We ran r2SCAN+D3(BJ) on triclinic C4N5Te3 (No. 2) and found that its theoretical density is 4.227 g/cm^3, its ⟨dNN⟩ is 1.536 Å, its cell length a is 4.396 Å, its b lattice parameter is 9.085 Å, its lattice constant c is 10.21 Å and its ⟨d⟩ from the Te site to its 2 NNs is 2.025 Å. We ran GW (G0W0 from PBE) on triclinic C18H10Cl2 (No. 2) (at p = 2 GPa) and found that its calculated E_gap is 2.3 eV. We ran r²SCAN on tetragonal Cu2BiAlSe4 (No. 121) and found that its calculated minimum vertical band gap is 0.754 eV. We ran r²SCAN on tetragonal Fe4CoPdAu2 (No. 139) and found that its electronic DOS in a window of about ±0.2 eV centered on the Fermi energy is 0.719 states/eV per atom, its spin polarization near the Fermi level is -65.81 % and its maximum site-projected spin moment is 3.035 μB. We ran MS2 on orthorhombic CdPb3SSe3 (No. 44) (Imm2 ordering, 50% unlike pairs) (remark: doubtful: it includes the strain energy of another functional's geometry) and found that its enthalpy of formation is -0.5 eV/atom. When trigonal PbHg2SeTe2 (No. 156) is calculated with r²SCAN, the average volume per atom is 37 Å³ per atom. We ran PBEsol on tetragonal LiGaSnSe4 (No. 82) and found that its conduction-band effective mass is 0.18 mₑ. When orthorhombic LaFeO3 (No. 74) is calculated with PBEsol+SOC, the calculated E_gap is 0.4 eV. When CoNiCu3 (Imm2) (at 20 GPa) is calculated with PBEsol, the longest Co bond length in the first coordination shell is 2.442 Å and the volume change is -8.247 %. We ran PET-OMat-S (machine-learned potential) on trigonal CoNi3Sn2 (No. 164) ((0001)-plane biaxial strain: -1.2%) and found that its energy relative to the unstrained structure is 4.620 meV/atom and its mean in-plane stress (negative in compression) is -4.504 GPa. We ran mBEEF on orthorhombic CaCoIn (No. 62) and found that its electronic DOS in a window of about ±0.4 eV centered on the Fermi energy is 0.972 states/eV per atom. When SrAg6As2 (P4/mmm) is calculated with TPSS, the electronic DOS in a window of about ±0.2 eV centered on the Fermi energy is 0.342 states/eV per atom. When orthorhombic ZrNbSiGe (No. 47) ((100)-plane biaxial strain: +0.5%) is calculated with r²SCAN, the calculated E_gap is 0.0 eV. When triclinic C10H6Br2AgI4N2 (No. 2) (at p = 3 GPa) is calculated with r2SCAN+D3(BJ) (remark: doubtful: the average over energy may be far from the value at the Fermi level itself, and can even change the other way), the electronic DOS in a window of about ±0.4 eV centered on the Fermi energy is 0.118 states/eV per atom. We ran r²SCAN on hexagonal YZnGa (No. 187) and found that its electronic DOS in a window of about ±0.2 eV centered on the Fermi energy is 0.529 states/eV per atom, its avg. Fermi velocity vF is 5.935 10⁵ m/s and its E − E(P63/mmc) is 15.23 meV/atom. We ran AM05 on CoCuO4 (I41md) (at 16 GPa) and found that its total magnetic moment per atom is 0.3 Bohr magnetons per atom. When orthorhombic SrMg2Hg6 (No. 71) is calculated with HSE06, the electronic DOS in a window of about ±0.2 eV centered on the Fermi energy is 0.320 states/eV per atom. We ran r²SCAN on tetragonal Mg3NbIr4 (No. 139) and found that its enthalpy of formation is -0.5 eV/atom. When MnPt3 (P63/mmc) (on the lattice of MnFe3) is calculated with PBEsol (remark: doubtful), the electronic DOS in a window of about ±0.2 eV centered on the Fermi energy is 1.145 states/eV per atom. When triclinic HgMg2Zn2STe4 (No. 1) is calculated with PBEsol, the enthalpy of formation is -0.6 eV/atom. We ran PET-OMAD-S (machine-learned potential) on monoclinic PbSn2CdS4 (No. 10) and found that its K0 is 61 GPa. We ran LDA on tetragonal SiH8 (No. 119) and found that its lowest optical phonon frequency at Γ (imaginary shown as negative) is 108.8 cm^-1. We ran r²SCAN on Nb4InGaC2 (P-6m2) (-0.8% biaxial strain in the (0001) plane) and found that its cell length a is 3.134 Å, its lattice constant c is 14.10 Å, its theoretical density is 8.032 g/cm^3, its ⟨dNN⟩ is 2.368 Å, its shortest Ga–neighbor distance in the first coordination shell is 2.827 Å and its longest Ga bond length in the first coordination shell is 3.134 Å. We ran EAM (force field) on C15 ZrCo2 and found that its average volume per atom is 14 Å³ per atom. Experiment gives it a volume of 13.89 Å³/atom (diffraction). When tetragonal Cd2Hg2ZnTe5 (No. 119) is calculated with MACE-MPA-0 (machine-learned potential), the c44 is 19.83 GPa, the ν (Hill average) is 0.330, the aggregate compressional wave velocity VP is 2.983 km/s, the polycrystalline shear wave velocity is 1.503 km/s and the Debye temperature derived from elastic moduli is 152.8 K. When MgHf2Ni9 (P4/mmm) (+1.6% biaxial strain in the (001) plane) is calculated with r²SCAN, the average volume per atom is 12 Å³ per atom. When monoclinic BaTa3O8 (No. 12) (with the lattice vectors of BaV3O8) is calculated with r²SCAN, the electronic DOS in a window of about ±0.4 eV centered on the Fermi energy is 0.268 states/eV per atom. We ran HSE06 on rhombohedral Hg2Zn2S3Te (No. 160) and found that its calculated E_gap is 0.0 eV. We ran WC on tetragonal IrMn (No. 123) (+3.6% [110]/[001] shear strain) and found that its total magnetic moment per atom is 0.0 Bohr magnetons per atom. We ran PBEsol on hexagonal InSH (No. 187) (with the lattice vectors of ScSH) and found that its electronic DOS in a window of about ±0.2 eV centered on the Fermi energy is 0.293 states/eV per atom, its avg. Fermi velocity vF is 5.553 10⁵ m/s, its G_VRH is 19.47 GPa, its polycrystalline Young's modulus (Hill) is 56.43 GPa, its c11 is 208.0 GPa and its c12 is 185.6 GPa. When hexagonal CaZnGe (No. 194) is calculated with LDA, the enthalpy of formation is -0.6 eV/atom. We ran r²SCAN on tetragonal GdSc2ZnN (No. 123) and found that its K0 is 99 GPa.